DFT results

HSEsol gives a Bi2AcLi2K(11-20) slab (P-3m1) (7.3 Å thin film) a calculated minimum direct band gap of 0.978 eV.

LDA predicts that a SrHN(110) slab (I4mm) (10.6 Å thin film) has a calculated minimum direct band gap of 0.998 eV.

r2SCAN predicts that the (100) surface of AgCuAl2Te4 (I-42m) (9.1 Å film) has a calculated minimum direct band gap of 1.052 eV.

GAM gives the (100) surface of In5AsSb4 (I-4) (10.2 Å film) (remark: doubtful: the cells may differ in a second way, such as a distortion that only some of them made, so their differences needn't come from the stated change) a calculated minimum direct band gap of 0.899 eV.

HSEsol gives an InRbPo(001) slab (Cmcm) (8.3 Å thin film) a calculated minimum direct band gap of 1.236 eV.

HSE06 gives an Al3In2P2As3(100) slab (C2) (18.2 Å thin film) a calculated minimum direct band gap of 1.888 eV.

r²SCAN+D3(BJ) predicts that a Ga3InN2As2(010) slab (Cm) (3.6 Å thin film) has a calculated minimum direct band gap of 2.126 eV.

PBEsol predicts that the (010) surface of Ca2GaGeAs (P21/m) (8.3 Å film) (remark: doubtful: the gap is so narrow that the bands may be crossed or inverted) has a calculated minimum direct band gap of 0.110 eV.

r²SCAN+rVV10 predicts that a SnPb4Se2Te3(010) slab (Cm) (4.4 Å thin film) has a calculated minimum direct band gap of 1.531 eV.

GW (G₀W₀@PBEsol) predicts that a TiCaF6(001) slab (Fm-3m) (8.2 Å thin film) has a calculated minimum direct band gap of 10.37 eV.

HSE06 predicts that InGaSSe (Pmn21) has a calculated minimum direct band gap of 2.304 eV.

HSEsol gives a Cs2Po5(001) slab (C2/m) (5.3 Å thin film) a calculated minimum direct band gap of 1.076 eV.

HISS predicts that a Cd4MgS3Se2(11-20) slab (R3m) (4.2 Å thin film) has a calculated minimum direct band gap of 3.515 eV.

HISS+SOC predicts that Cd3S2Te (P3m1) has a calculated minimum direct band gap of 0.752 eV.

r2SCAN predicts that a ZnCd2SSe2(110) slab (Cmc21) (12.4 Å thin film) has a calculated minimum direct band gap of 1.346 eV.

HSE06 predicts that a GaIn4As2Sb3(100) slab (I-4m2) (4.4 Å thin film) has a calculated minimum direct band gap of 1.034 eV.

PBEsol gives a ScKSeTe(11-20) slab (R3m) (4.1 Å thin film) a calculated minimum direct band gap of 2.022 eV.

HISS gives the (100) surface of CdHgSSe (Pmn21) (10.6 Å film) a calculated minimum direct band gap of 2.193 eV.

r2SCAN predicts that a CsIBr2(11-20) slab (R-3m) (12.8 Å thin film) has a calculated minimum direct band gap of 2.254 eV.

HSE06 gives a TcSrO3(001) slab (C2/m) (8.2 Å thin film) a calculated minimum direct band gap of 0.552 eV.

HSE06 predicts that a CuYO3(010) slab (Pbcm) (12.1 Å thin film) has a calculated minimum direct band gap of 2.472 eV.

vdW-DF2 gives an Al2GaPSb2(100) slab (Imm2) (10.5 Å thin film) a calculated minimum direct band gap of 1.190 eV.

optB88-vdW gives CsC2N5 (C2/c) a calculated minimum direct band gap of 4.393 eV.

HSE06 predicts that a Sn2HfGeO8(100) slab (Cmmm) (9.9 Å thin film) has a calculated minimum direct band gap of 2.777 eV.

HSE06 gives a ZnCdS2(010) slab (Pna21) (11.9 Å thin film) a calculated minimum direct band gap of 3.060 eV.

rev-vdW-DF2 predicts that PdRbCsSe2 (Imm2) has a calculated minimum direct band gap of 1.308 eV.

Experiment gives bulk GaCd2AgSe4 (Pmn21) a band gap of 1.7 eV (293 K, optical absorption edge). r2SCAN predicts that a GaCd2AgSe4(010) slab (Cm) (6.3 Å thin film) has a calculated minimum direct band gap of 1.670 eV.

HSEsol predicts that a KRb4I5(110) slab (I4/mmm) (14.5 Å thin film) has a calculated minimum direct band gap of 4.733 eV.

r²SCAN+rVV10 predicts that a CrNa2O4(100) slab (I-42m) (8.3 Å thin film) has a calculated minimum direct band gap of 2.970 eV.

WC predicts that a ZrCu2S3(001) slab (C2/m) (12.8 Å thin film) has a calculated minimum direct band gap of 0.527 eV.

HSE06 gives ZnLi2Si (F-43m) a calculated minimum direct band gap of 1.699 eV.

HSE06+D3(BJ) gives a sheet of Nb3SBr7 (P3m1) (3 layers) (remark: doubtful: the run may have ended in a false, metastable or unconverged electronic or spin state) a calculated minimum direct band gap of 0.203 eV.